Simulation summary

| compound | symmetry | system | experimental value | functional | remark | result |
|---|---|---|---|---|---|---|
| Cs2AgBiCl6 double perovskite | Fm-3m | -1.5% biaxial strain in the (001) plane | unstrained Cs2AgBiCl6 (Fm-3m): volume 31.43 Å³/atom (293 K, diffraction) | SevenNet-0 (machine-learned potential) | - | atomic volume 33 A^3/atom |
| NbWMn2 | Pm-3m | - | - | DFT-LDA | doubtful: it includes the strain energy of another functional's geometry | E$_f$ 0.0 eV/atom |
| B3 Zr2 | Cmcm | +2% uniaxial strain along [001], other dimensions held | - | r2SCAN+SOC | - | computed electronic band gap 0.0 eV |
| Cd2 S1 Se2 Sn1 | P$\bar{3}$m1 | - | - | r²SCAN | - | E$_f$ -0.6 eV/atom |
| inverse perovskite Sr$_3$SnO | - | -3% biaxial strain in the (001) plane, other dimensions held | - | EV93 | - | reflectivity R(λ = 589 nm) 34.93 %; index of refraction n for 589 nm light 3.200; extinction coefficient at 589 nm 1.426; index of refraction n for 193 nm light 0.984; extinction coefficient at 193 nm 1.383 |
| Pd2 Si2 Sr1 | P4/nmm | +3.38% shear strain between [001] and [110] | - | r2SCAN+D3(BJ)-ATM | - | near-Fermi-level density of states (DOS, window half-width ≈ 0.2 eV) 0.425 states/eV per atom; E$_{strain}$ 3.864 meV/atom; τ 2.014 GPa |
| I1 Ni1 O6 Rb1 | P312 | - | - | HSE | - | atomic volume 15 A^3/atom |
| Cd1 Mn1 Zr2 | P4/mmm | at 7.5 GPa | - | GGA-PBEsol | - | lattice parameter along the a axis 4.546 angstrom; unit-cell parameter c 3.346 angstrom; density ρ 8.398 g/cc; mean NN distance 2.823 angstrom; mean distance d$_{avg}$ of the 8 nearest atoms from the Cd site 2.823 angstrom |
| Ag1 Mg1 Te4 Zn2 | Ama2 | - | - | GGA-PBEsol | without LO-TO splitting | maximum zone-center phonon frequency (no LO-TO splitting) 250 cm-1 |
| Mo1 Re1 S4 | P$\bar{3}$m1 | at 1 GPa | - | r2SCAN+D3(BJ) | - | lattice parameter along the a axis 3.176 angstrom; unit-cell parameter c 23.93 angstrom; density ρ 6.521 g/cc; mean NN distance 2.391 angstrom; d$_{min}$(Re–first shell) 2.375 angstrom; distance from Re to its farthest first-shell neighbor 2.394 angstrom |
| Eu4 In3 Mg1 | R$\bar{3}$m | - | - | GGA-PBEsol | - | E$_f$ -0.4 eV/atom |
| C$_{22}$H$_{14}$N$_2$ | P2$_1$/c | at 3 GPa | - | rVV10 | - | computed electronic band gap 1.9 eV |
| O1 Se1 Sn1 | P3$_1$ | -0.5% biaxial strain in the (0001) plane | - | GGA-PBEsol | - | electron effective mass 0.23 m₀ |
| Ta3Pb | I-42m | -4.5% biaxial strain in the (110) plane | - | SevenNet-l3i5 (machine-learned potential) | - | E$_{strain}$ 20.77 meV/atom; half-trace of the in-plane stress tensor (compression negative) -4.558 GPa |
| Hf1 O2 | Pa$\bar{3}$ | - | Hf1 O2 (phase not stated): band gap 5.5 eV (approximate) | vdW-DF | - | computed electronic band gap 4.0 eV |
| TaW4Ru4 | I4/mmm | - | - | DFT-LDA | - | atomic volume 15 A^3/atom |
| Ba2 F2 O2 Pt1 | I4/mmm | - | - | SevenNet-l3i5 (machine-learned potential) | - | elastic stiffness coefficient c$_{44}$ 31.05 GPa; Voigt-Reuss-Hill Poisson ratio ν$_{VRH}$ 0.316; longitudinal sound speed in the polycrystalline material 4.288 km s⁻¹; transverse elastic wave velocity in the polycrystal 2.225 km s⁻¹; Debye characteristic temperature from elastic data 282.2 K |
| MoReTe4 | P21/m | - | - | r2SCAN+D3(BJ) | - | computed electronic band gap 0.0 eV |
| Co2 Ni3 Pd3 | Pmmm | - | - | HISS | doubtful: the cell isn't fully relaxed | atomic volume 14 A^3/atom |
| Fe1 I1 O1 | P2/c | - | - | HSE | - | total magnetic moment per atom 0.0 μ_B/atom |
| Zr3TiSe | Pm-3m | - | - | MACE-MPA-0 (machine-learned potential) | - | lowest q = 0 optical phonon frequency ν$_{opt}$ (minus sign if imaginary) -94.71 cm-1 |
| Ag1 S1 Te1 Y1 | R$\bar{3}$m | - | - | rev-vdW-DF2 | - | E$_f$ -1.2 eV/atom |
| Au4 Cd3 Sr1 | P3m1 | - | - | MS-PBEl | - | computed electronic band gap 0.0 eV |
| Al6 Co1 Cu2 Ir1 | P$\bar{3}$m1 | P-3m1 order with 33% unlike pairs | - | optB88-vdW | doubtful: it includes the strain energy of another functional's geometry | E$_f$ -0.5 eV/atom |